Calculated properties

At the DFT-LDA level, orthorhombic ordered Si0.125Ge0.875 in Amm2 (remark: without LO-TO splitting) shows an ω_max(Γ) of 391 1/cm.

At the DFT (PBE) level, W2Ta in P-3m1 (on the lattice of W2Mo) (remark: without LO-TO splitting) shows an ω_max(Γ) of 202 1/cm.

At the MACE-MPA-0 (machine-learned potential) level, cubic CdO in F-43m ((110) biaxial strain, ε = +2%) (remark: without LO-TO splitting) shows an ω_max(Γ) of 303 1/cm. As measured, unstrained CdO (rocksalt, Fm-3m) has a highest zone-centre phonon of 262 cm⁻¹ (infrared measurements).

According to PET-OMAD-S (machine-learned potential), cubic TiSi5N8 in F-43m (remark: without LO-TO splitting) has an ω_max(Γ) of 984 1/cm.

At the PET-OMat-S (machine-learned potential) level, trigonal TiSiC2 in P3m1 (remark: without LO-TO splitting) shows an ω_max(Γ) of 779 1/cm.

At the DFT (PBEsol) level, orthorhombic InGaNSb in Pmm2 (remark: without LO-TO splitting) shows an ω_max(Γ) of 555 1/cm.

According to DFT (PBEsol), C1b MnPtSn (remark: without LO-TO splitting) has an ω_max(Γ) of 180 1/cm.

At the optB88-vdW level, InSb (remark: without LO-TO splitting) shows an ω_max(Γ) of 169 1/cm. As measured, it has a highest zone-centre phonon of 179.5 cm⁻¹ (300 K, THz-TDS and far-FTIR reflectivity).

According to PET-OMAD-S+D3(BJ) (machine-learned potential), BaSrTi2O6 in Fm-3m (remark: without LO-TO splitting) has an ω_max(Γ) of 800 1/cm.

At the PET-OMat-S (machine-learned potential) level, hexagonal KCo2Hg9 in P6/mmm (remark: without LO-TO splitting) shows an ω_max(Γ) of 198 1/cm.

At the GFN1-xTB (tight binding) level, Ge11Si in P3m1 (remark: without LO-TO splitting) shows an ω_max(Γ) of 311 1/cm.

At the PBE+D3 level, rhombohedral ZnAl in R-3m ((0001)-plane biaxial strain: +3%, cell clamped out of plane) (remark: without LO-TO splitting) shows an ω_max(Γ) of 273 1/cm.